First-principles data

| compound | space group | functional | result | observed |
|---|---|---|---|---|
| trigonal Ba3Nb6Si4O26 | P31m | DFT-HSE06 | theoretical lowest direct bandgap 4.35 eV; theoretical band gap in the presence of spin-orbit coupling 4.34 eV | - |
| tetragonal indium orthovanadate (InVO4) | I41/amd | DFT-HSE06 | theoretical lowest direct bandgap 4.16 eV | - |
| rhombohedral Cd2Cr3IrS8 | R-3m | DFT-HSE06 | theoretical lowest direct bandgap 2.49 eV | - |
| rhombohedral InMo(PO4)3 | R-3 | DFT-HSE06 | theoretical lowest direct bandgap 3.04 eV | - |
| AlV(P2O7)2 | P21 | PBE0 | theoretical lowest direct bandgap 3.06 eV; crystallographic density D_x 2.89 g/cm^3; ΔE vs. competing phases 43 meV per atom | - |
| rhombohedral trizinc tellurate (Zn3TeO6) | R-3 | DFT-HSE06 | theoretical lowest direct bandgap 3.54 eV | - |
| triclinic InP4O11 | P-1 | DFT-HSE06 | theoretical lowest direct bandgap 3.32 eV; theoretical band gap in the presence of spin-orbit coupling 3.33 eV | - |
| orthorhombic RbAgCuVTe4 | Ama2 | DFT-HSE06 | theoretical lowest direct bandgap 1.27 eV; theoretical band gap in the presence of spin-orbit coupling 1.11 eV | - |
| tetragonal Ta2VO6 | P42/mnm | DFT-HSE06 | theoretical lowest direct bandgap 1.46 eV; theoretical band gap in the presence of spin-orbit coupling 1.45 eV | - |
| tetragonal RbAgF4 | I4/mcm | DFT-HSE06 | theoretical lowest direct bandgap 4.05 eV; theoretical band gap in the presence of spin-orbit coupling 3.92 eV | - |
| Li3BiO3 | R-3 | DFT-HSE06 | theoretical lowest direct bandgap 4.17 eV; theoretical band gap in the presence of spin-orbit coupling 3.69 eV | - |
| cubic Cs2Ge2Se5 | P-43m | DFT-HSE06 | theoretical lowest direct bandgap 2.87 eV | - |
| TlSrVO5 | C2/c | DFT-r2SCAN | theoretical lowest direct bandgap 2.46 eV | - |
| orthorhombic Sc2TeSe2 | Immm | DFT-HSE06 | theoretical lowest direct bandgap 2.06 eV | - |
| monoclinic zinc metavanadate (ZnV2O6) | C2/m | HSEsol | theoretical lowest direct bandgap 4.14 eV; crystallographic density D_x 3.94 g/cm^3; ΔE vs. competing phases 7 meV per atom | smallest direct gap = 2.6 eV (powder, diffuse reflectance); ZnV2O6 (C2): density = 4.38 g/cm³ (single crystal, X-ray density) |
| triclinic Y3NbO7 | P1 | DFT-HSE06 | theoretical lowest direct bandgap 4.64 eV | - |